hexagonal rubidium actinium sulfide RbAcS2 (space group P63/mmc, #194) | r2SCAN | theoretical smallest direct gap 3.356 eV
SrAg5 (space group P6/mmm), -1.5% biaxial strain in the (11-20) plane | CHGNet 0.3.0 (machine-learned potential) | volume 22.2 Å³/atom [expt.: unstrained SrAg5 (P6/mmm): volume = 21.29 Å³/atom (diffraction)]
tetragonal magnesium indium tin nitride MgIn2SnN4 (space group I-42m, #121) | HSE06 (remark: without LO-TO splitting) | highest zone-center phonon 648 cm-1
orthorhombic calcium magnesium sulfide Ca2MgS3 (space group Immm, #71) | MACE-MPA-0 (machine-learned potential) | volume 21.5 Å³/atom